{"formula": "LiAgC2", "sg": "P-6m2, #187", "case": "+3% biaxial strain in the (0001) plane, other dimensions held", "xc": "PBEsol", "electron effective mass [m_e]": 0.33}
{"formula": "C8H20Cu2I2N4S4", "sg": "P-1, #2", "xc": "r2SCAN+D3(BJ)", "volume [Å³ per atom]": 12.1, "lab value": "volume = 12.75 Å³/atom (296 K, diffraction)"}
{"formula": "Co3Ru3Al5Ge", "sg": "Cmm2, #35", "xc": "PBEsol", "enthalpy of formation [eV atom⁻¹]": -0.58}
{"formula": "Ti5Co4Pt", "sg": "P4/mmm", "xc": "TM", "DOS near EF (about ±0.2 eV) [states/eV per atom]": 0.924, "spin polarization ratio near the Fermi energy [%]": 39.62, "largest local spin magnetic moment μ_spin [μB]": 1.127}
{"formula": "strontium mononitride", "sg": "C2/m, #12", "xc": "CHGNet 0.3.0 (machine-learned potential)", "volume [Å³ per atom]": 22.6}
{"formula": "Mg5ZnS2Te4", "sg": "P3m1, #156", "xc": "PET-MAD-S 1.6 (machine-learned potential)", "remark": "without LO-TO splitting", "highest phonon wavenumber at q = 0 (without LO–TO splitting) [1/cm]": 371}
{"formula": "ordered WSe0.25Te1.75", "sg": "Pm, #6", "case": "+2.4% uniaxial strain along [100]", "xc": "r2SCAN+rVV10", "hole effective mass (harmonic mean over directions) [m_e]": 1.138, "elastic strain energy [meV atom⁻¹]": 5.811, "longitudinal stress in uniaxial tension (+) or compression (−) [GPa]": 3.058}
{"formula": "Co4Al3Si", "sg": "P4/mmm, #123", "case": "at 5 GPa", "xc": "r2SCAN", "total magnetic moment per atom [μB per atom]": 0.19}
{"formula": "K2Ga2As3", "sg": "P2_1/c, #14", "case": "+0.75% uniaxial strain along [100]", "xc": "DD-PBE0", "theoretical VBM–CBM gap [eV]": 1.67}
{"formula": "ordered Rb0.5K0.5CO", "sg": "Cmcm, #63", "case": "-3% uniaxial strain along [010]", "xc": "HSE06", "theoretical VBM–CBM gap [eV]": 3.51}
{"formula": "A15-type V3Ge", "case": "-1.5% uniaxial strain along [110]", "xc": "HSE06", "theoretical VBM–CBM gap [eV]": 0.00, "lab value": "unstrained V3Ge (Pm-3n): band gap = 0 eV (a metal, no gap)"}
{"formula": "Cu2GaMnSe4", "sg": "Fmm2, #42", "xc": "PBEsol+DMFT", "theoretical VBM–CBM gap [eV]": 0.00}
{"formula": "Fe5Ge", "sg": "P-3m1, #164", "case": "+1% biaxial strain in the (11-20) plane", "xc": "PBEsol", "strain along the (11-20) plane normal [%]": -0.679}
{"formula": "GeS3", "sg": "P2_1/m, #11", "xc": "r2SCAN+rVV10", "volume [Å³ per atom]": 21.7}
{"formula": "TaNbAu8", "sg": "P4/m", "xc": "MGGAC", "theoretical VBM–CBM gap [eV]": 0.00}
{"formula": "Zr6IrSb2", "sg": "P-62m, #189", "case": "-2.4% biaxial strain in the (0001) plane", "xc": "r2SCAN", "DOS near EF (about ±0.2 eV) [states/eV per atom]": 0.860, "elastic strain energy [meV atom⁻¹]": 18.22, "mean in-plane normal stress in the tension-positive convention [GPa]": -5.407}
{"formula": "Ta2Mn3Al", "sg": "Cmmm, #65", "xc": "MS-B86bl", "theoretical VBM–CBM gap [eV]": 0.00}
{"formula": "Ti4PbSiC2", "sg": "P-6m2, #187", "xc": "PET-OMAD-S (machine-learned potential)", "shear modulus (VRH average) [GPa]": 89.00, "modulus of elasticity (Hill average) [GPa]": 220.8, "C11 [GPa]": 264.5, "C12 [GPa]": 85.09, "C13 [GPa]": 83.34, "C33 [GPa]": 242.8}
{"formula": "Pt3AuSi6", "sg": "R-3m, #166", "xc": "r2SCAN", "DOS near EF (about ±0.2 eV) [states/eV per atom]": 0.165}
{"formula": "NaAgGa2S4", "sg": "I-42m, #121", "xc": "PBEsol", "theoretical minimum direct band gap [eV]": 1.165}
{"formula": "MoCu3RuNi3", "sg": "Aem2, #39", "xc": "PBEsol", "DOS near EF (about ±0.4 eV) [states/eV per atom]": 1.037, "energy relative to the ordered Pmm2 structure [meV atom⁻¹]": -45.71}
{"formula": "CrNiAl2", "sg": "P4/mmm, #123", "xc": "r2SCAN", "volume [Å³ per atom]": 12.8}
{"formula": "Cu2InBTe4", "sg": "I-4, #82", "xc": "WC", "electron effective mass [m_e]": 0.07}
{"formula": "Bi2LaInO6", "sg": "R3, #146", "xc": "MACE-MPA-0+D3(BJ) (machine-learned potential)", "lowest zone-centre optic mode frequency (negative when imaginary) [1/cm]": 75.93}
{"formula": "CoSi4O10", "sg": "P4/ncc, #130", "xc": "vdW-DF2", "volume [Å³ per atom]": 13.4}
{"formula": "URhSn", "sg": "P-62m, #189", "xc": "N12", "enthalpy of formation [eV atom⁻¹]": -0.62}
{"formula": "BaMgAg2Au3", "sg": "C2", "xc": "r2SCAN", "mass density [g cm⁻³]": 10.74, "avg. NN distance rNN [Å]": 2.869, "unit-cell parameter a [Å]": 5.532, "b lattice parameter [Å]": 10.39, "c-axis length [Å]": 5.847, "lattice parameter β (conventional cell) [degrees]": 117.0}
{"formula": "wolframite nickel tungstate", "case": "at 8 GPa", "xc": "HLE17", "total magnetic moment per atom [μB per atom]": 0.33}
{"formula": "YRu12B6", "sg": "R-3m, #166", "xc": "LDA+SOC", "theoretical VBM–CBM gap [eV]": 0.00}
{"formula": "Y4AgAl3", "sg": "Pmm2, #25", "xc": "LDA", "DOS near EF (about ±0.2 eV) [states/eV per atom]": 1.032}
{"formula": "HgGa4As4Se", "sg": "R3m, #160", "xc": "r2SCAN-L", "electron effective mass [m_e]": 0.03}
{"formula": "Fr4NaAg3S4", "sg": "C2/m, #12", "case": "at 1 GPa", "xc": "PBEsol", "electron effective mass [m_e]": 0.44}